{"compound": "PbZn₂HgSe₂Te₂", "space_group": "Cm", "method": "DFT-HSE06", "theoretical band gap [eV]": 1.68}
{"compound": "MnCo", "space_group": "Pmma", "method": "HSE12", "theoretical band gap [eV]": 0.00}
{"compound": "Mn₂Rh₂BiSb", "space_group": "P4̄m2", "method": "DFT-HSE06", "theoretical band gap [eV]": 0.00}
{"compound": "In₆PSb₅", "space_group": "P3m1", "method": "DFT-HSE06", "theoretical band gap [eV]": 0.00}
{"compound": "Ti₄Pt₄Pb₃Si", "space_group": "Amm2", "system": "on the lattice of Ti4Pt4Ge3Si", "method": "DFT-HSE06", "theoretical band gap [eV]": 1.08}
{"compound": "ordered Ga₀.₂₅Al₀.₇₅N", "space_group": "P4̄3m", "system": "-0.75% biaxial strain in the (111) plane", "method": "PBEsol+D3", "theoretical band gap [eV]": 3.30, "expt.": "Ga0.25Al0.75N (alloy, P63mc): band gap 5.2 eV (film, doped, 295 K, photoluminescence)"}
{"compound": "Zn₄P₂IBr", "space_group": "I4̄", "method": "HLE17", "theoretical band gap [eV]": 2.59}
{"compound": "SrCu₂O₂", "space_group": "I4₁/amd", "method": "DFT-HSE06", "theoretical band gap [eV]": 3.19, "expt.": "band gap 3.3 eV"}
{"compound": "HgBe₄S₅", "space_group": "I4̄m2", "system": "-3% uniaxial strain along [110], other dimensions held", "method": "r2SCAN+D4", "theoretical band gap [eV]": 2.43}
{"compound": "In₅GaAs₂Sb₄", "space_group": "P3m1", "method": "vdW-DF-cx", "theoretical band gap [eV]": 0.00}
{"compound": "HfPt2Zn", "space_group": "P4/mmm", "method": "DFT-PBEsol", "theoretical band gap [eV]": 0.00}
{"compound": "ordered Hg₀.₇₅Zn₀.₂₅Se", "space_group": "I4̄2m", "method": "HLE17", "theoretical band gap [eV]": 0.28}
{"compound": "Zn₃Ga₂Se₆", "space_group": "R3", "system": "+2% uniaxial strain along [0001], other dimensions held", "method": "SG4", "theoretical band gap [eV]": 1.17}
{"compound": "AlN", "space_group": "P42/mnm", "system": "+2% biaxial strain in the (110) plane", "method": "DFT-r2SCAN", "theoretical band gap [eV]": 4.23, "expt.": "AlN (phase not stated): band gap 6.0 eV (gate dielectric)"}
{"compound": "Au", "space_group": "Fm-3m", "system": "+1.5% biaxial strain in the (111) plane", "method": "DFT-HSE06", "theoretical band gap [eV]": 0.00, "expt.": "unstrained Au (Fm-3m): band gap 0 eV (a metal, no gap)"}
{"compound": "InSn", "space_group": "P4/mmm", "system": "+2% uniaxial strain along [100]", "method": "optB88-vdW", "theoretical band gap [eV]": 0.00, "expt.": "unstrained InSn (phase not stated): band gap 0 eV (a metal, no gap)"}
{"compound": "BaCu₂GeSe₄", "space_group": "I222", "system": "-1.5% biaxial strain in the (001) plane", "method": "DFT (LDA)", "theoretical band gap [eV]": 0.00, "expt.": "unstrained BaCu2GeSe4 (trigonal, P31): band gap 1.88 eV (single crystal)"}
{"compound": "RbNa₂H₃", "space_group": "Immm", "system": "+1.5% uniaxial strain along [001]", "method": "DFT (LDA)", "theoretical band gap [eV]": 2.81}
{"compound": "Sc₃Cu₃SiGe₂", "space_group": "P6̄2m", "method": "DFT-PBEsol", "theoretical band gap [eV]": 0.00}
{"compound": "NaAgF₂", "space_group": "R3̄m", "method": "r2SCAN+D4", "theoretical band gap [eV]": 2.44}
{"compound": "Hf₃SSe₅", "space_group": "P3m1", "method": "rev-vdW-DF2", "theoretical band gap [eV]": 0.53}
{"compound": "LaSbS₂F₂", "space_group": "Pmn2₁", "system": "+0.75% biaxial strain in the (001) plane", "method": "DFT-HSE06", "theoretical band gap [eV]": 2.54}
{"compound": "NaLaAuAs", "space_group": "F4̄3m", "method": "DFT-HSE06", "theoretical band gap [eV]": 0.50}
{"compound": "CaAgZn₂Al", "space_group": "Imm2", "method": "DFT-HSE06", "theoretical band gap [eV]": 0.00}